Computed values

PBE+D3(BJ) predicts that FeNbS4 (iron niobium sulfide) (space group No. 187) (moments aligned ferromagnetically) has a formation energy per atom of -0.78 eV atom⁻¹. r2SCAN predicts that ordered W0.25Mo0.75C (space group No. 25) (biaxially strained by +2.4% in the (001) plane) has a D(E) averaged from about 0.2 eV below to about 0.2 eV above E_F of 0.182 states/eV per atom, a ΔE vs. the undeformed cell of 28.93 meV/atom and a ⟨σ_∥⟩ (tension positive) of 18.07 GPa. PET-OMAD-S (machine-learned potential) predicts that ordered Mo0.5W0.5O2 (space group No. 65) has an arithmetic mean of the Voigt and Reuss shear moduli of 128.9 GPa, a modulus of elasticity (Hill average) of 334.8 GPa, a ν (Hill average) of 0.299, a longitudinal sound velocity v_l (polycrystalline) of 7.175 km s⁻¹, a polycrystalline transverse sound velocity of 3.844 km s⁻¹ and a Debye temperature from elastic constants of 576.3 K. When SnSe (Pnma) is measured, the formation enthalpy is -91 kJ/mol (298 K, thermochemical tables). r²SCAN+rVV10 predicts that SnSe (space group P63/mmc) (remark: doubtful: it includes the strain energy of another functional's geometry) has a formation energy per atom of -0.37 eV atom⁻¹. PBEsol gives Mn6RuPtN2 (manganese ruthenium platinum nitride) (space group No. 123) (biaxially strained by -1.5% in the (001) plane) (remark: doubtful) a magnetic moment of 0.60 Bohr magnetons per atom. RPBE predicts that W4MoCAs4 (space group No. 156) (biaxially strained by -2.25% in the (11-20) plane) has a D(E) averaged from about 0.2 eV below to about 0.2 eV above E_F of 0.401 states/eV per atom. HSE06@PBE predicts that a sheet of GaSe (-1% biaxial strain in its plane) has an E_vac − E_VBM of 6.36 eV. LDA gives Mo7Ru intermetallic (space group No. 229) a cell volume per atom of 14.9 Å3/atom.